## Sr3Bi2 (P-3m1)
r2SCAN0 results
theoretical widest gap near the Fermi level: 1.538 eV
theoretical gap between filled and empty levels: 1.538 eV

## BiCrS3 (P-1), Ti_Bi center, 1 in every 6 substituted
B3PW91 results
remark: doubtful: the run may have ended in a false, metastable or unconverged electronic or spin state
theoretical widest gap near the Fermi level: 0.580 eV
theoretical gap between filled and empty levels: 0.000 eV

## ordered Si0.5Ge0.5 (P-4m2)
r2SCANh results
theoretical widest gap near the Fermi level: 1.024 eV
theoretical gap between filled and empty levels: 1.024 eV
measured: Si0.5Ge0.5 (alloy, amorphous): optical gap = 1.45 eV (film, hydrogenated a-Si,Ge:H, about 50 at.% Ge, glow discharge, Tauc plot)

## ZnPS3, sheet
hybrid DFT (HSE06) results
theoretical widest gap near the Fermi level: 4.079 eV
theoretical gap between filled and empty levels: 4.079 eV

## fluorite CeO2, Zn_i (q = 0) center, 24-atom host supercell
DFT (r2SCAN) results
theoretical widest gap near the Fermi level: 2.114 eV
theoretical gap between filled and empty levels: 0.000 eV
measured: undoped CeO2 (Fm-3m): band gap = 3.2 eV (bulk)

## 8H-SiC, In_Si center (site 3 of 4), In doping level: 12.5%
r2SCAN0 results
remark: doubtful: a missing or small moment may come from starting with too little spin, or none
theoretical widest gap near the Fermi level: 0.602 eV
net spin moment of the cell: 0.000 μB
largest spin moment on one atom: 0.000 μB
measured: undoped SiC (8-layer polytype, P63mc): band gap = 2.8 eV (optical)

## ordered LiTaSe1.5S0.5 (P3m1), As_Se center (site 3 of 3), 1 in every 12 substituted
DFT (LDA) results
theoretical widest gap near the Fermi level: 0.592 eV
theoretical gap between filled and empty levels: 0.000 eV

## LiNO3 (C2/c), F_O center, 1 in every 18 substituted
PBE0@PBE results
theoretical widest gap near the Fermi level: 3.856 eV
theoretical gap between filled and empty levels: 3.856 eV
net spin moment of the cell: 1 μB
largest spin moment on one atom: 0.199 μB

## K5AuO2Te (P4/mmm), V_K (q = 0) center (10-fold site), 36-atom host supercell
mTASK results
theoretical widest gap near the Fermi level: 3.661 eV
theoretical gap between filled and empty levels: 0.000 eV

## Li2MnTeO6 (R3), P_O center (site 2 of 2), P doping level: 8.33%
HSE12 results
remark: doubtful
theoretical widest gap near the Fermi level: 0.827 eV

## gahnite (ZnAl2O4), Ag_Al center, Ag doping level: 6.25%
hybrid DFT (HSE06) results
theoretical widest gap near the Fermi level: 2.684 eV
theoretical gap between filled and empty levels: 2.365 eV
net spin moment of the cell: 2 μB
largest spin moment on one atom: 0.814 μB

## chalcopyrite AgGaTe2
OFR2 results
theoretical widest gap near the Fermi level: 0.471 eV
theoretical gap between filled and empty levels: 0.471 eV
measured: band gap = 1.32 eV (chalcopyrite, 298 K, direct)